rhombohedral Ba1 Ir1 La2 (space group R3m, #160) | r²SCAN | elastic stiffness c13: 11.58 GPa | elastic stiffness c33: 25.38 GPa | elastic stiffness c44: 6.19 GPa | ν (Hill average): 0.320 | v_L (polycrystal): 2.343 km s⁻¹ | shear sound speed (polycrystalline): 1.205 km s⁻¹
tetragonal Al2 Cu1 Ir1 (space group P4/mmm, #123) | PET-OMAD-S (machine-learned potential) | ΔE_f: -0.57 eV/atom
chalcopyrite CdGeAs2 (space group I-42d, #122), under +2.4% shear between [001] and [110] | r²SCAN | strain energy per atom: 1.919 meV per atom | τ: 1.013 GPa
NbRuIrCu (space group Pmmm) | LDA | electronic density of states near the Fermi level (within about 0.2 eV): 0.865 states/eV per atom | ⟨v_F⟩: 2.938 10⁵ m/s
orthorhombic Al1 Ga4 N2 P2 Sb1 (space group Imm2, #44) | r²SCAN (remark: doubtful: the cell and its end members may not have kept one structure) | E_mix (ref. Ga4AlP4Sb and Ga4AlN4Sb, both Imm2): 72.21 meV per atom
hexagonal Ba1 Se1 (space group P6_3/mmc, #194) | r²SCAN (remark: without LO-TO splitting) | ω_max(Γ): 153 cm-1 [experiment: Ba1 Se1 (Fm-3m): highest zone-centre phonon = 100 cm⁻¹ (infrared reflection TO mode)]
tetragonal Al1 Ge1 Re1 (space group P4/nmm, #129) | PBEsol | B_0: 206 GPa
tetragonal ordered Mo0.375W0.625 (space group I-4m2, #119) | BEEF-vdW | electronic density of states near the Fermi level (within about 0.2 eV): 0.527 states/eV per atom